Calculated properties

shandite-type Ni3Pb2Se2 (space group R-3m) | PET-OMAD-S (machine-learned potential) (remark: without LO-TO splitting) | highest zone-center phonon frequency 298 cm-1
wurtzite BN, external pressure of 9 GPa | DFT-PBEsol (remark: without LO-TO splitting) | highest zone-center phonon frequency 1133 cm-1; vs expt.: BN (hexagonal, AA' stacking, P63/mmc) at ambient pressure: highest zone-centre phonon = 1367 cm⁻¹ (infrared spectroscopy)